Computed values

Cd5Te4S (space group R3m) was studied in r2SCAN, where its V/N equals 33.1 Å^3/atom.
hexagonal HLaO3Si (space group P-62c) was studied in r2SCAN, where its V/N equals 12.9 Å^3/atom.
MgHgTeSe (space group R3m) was studied in r2SCAN+rVV10, where its V/N equals 30.5 Å^3/atom.
Within HSE06, zircon GdO4V is found to have a V/N of 13.7 Å^3/atom. When it is measured, the volume is 13.63 Å³/atom (diffraction).
rhombohedral O6SbScZn2 (space group R3) was studied in r2SCAN, where its V/N equals 11.1 Å^3/atom.
Within r2SCANh, YBi3Ta12O36 (space group Cm) is found to have a V/N of 12.7 Å^3/atom.
Within r2SCAN, cubic MgPt7 (space group Fm-3m) is found to have a V/N of 15.2 Å^3/atom.
Ca2AgZn3 (space group Cm) was studied in r2SCAN, where its V/N equals 21.2 Å^3/atom.